Computed values

crystal	symmetry	case	method	remark	result	expt.
MgCl2	-	sheet, +1% biaxial strain in its plane	evGW0@r2SCAN	doubtful	calculated direct gap E_g,dir 10.28 eV	-
LuSr2SbO6	C2/m	-	r²SCAN	-	calculated direct gap E_g,dir 4.551 eV	-
VTlF8	Amm2	ε_[001] = +2%, uniaxial	evGW0@r2SCAN	-	calculated direct gap E_g,dir 5.657 eV	-
TaLaSr2O6	R-3	lattice parameters set to Ca2LaTaO6 values	HSE	-	calculated direct gap E_g,dir 5.708 eV; elastic modulus C11 266.3 GPa; elastic modulus C12 175.8 GPa; elastic modulus C13 111.3 GPa; elastic modulus C33 211.6 GPa; elastic modulus C44 -8.58 GPa	-
TiCdBaSe4	P21/m	(100)-plane biaxial strain: -1%	HSE	-	calculated direct gap E_g,dir 2.521 eV	-
Sn4TiC5	P3m1	-	HSE	-	calculated direct gap E_g,dir 2.361 eV; median energy of optical excitations 5.529 eV	-
CdHg2O3	Cmc21	lattice parameters set to Hg2ZnO3 values	B1WC	doubtful	calculated direct gap E_g,dir 1.098 eV	-
BiF3	P63/mmc	under 10 GPa	BEEF-vdW	-	calculated direct gap E_g,dir 5.742 eV	-
TiZrCaBaO6	P4mm	lattice parameters set to BaPbZrTiO6 values	HSE	-	calculated direct gap E_g,dir 3.556 eV	-
In2Sr3O6	I4/mmm	(001)-plane biaxial strain: +1.5%	DD-PBE0	-	calculated direct gap E_g,dir 3.230 eV	-
ZnInPO	Pmc21	-0.75% uniaxial strain along [100]	HSE	doubtful	calculated direct gap E_g,dir 0.432 eV	-
Au3La3Sb4	I-43d	-	GW (G0W0 from HSE06)	-	calculated direct gap E_g,dir 1.177 eV	smallest direct gap 0.7 eV (polycrystal, optical reflectivity)